We ran HSEsol on Nd3Te4 (space group I-43d) and found that its atomic volume is 29.6 Å³ per atom. In experiments on Nd3Te4 (I-43d), the volume is 29.95 Å³/atom (diffraction).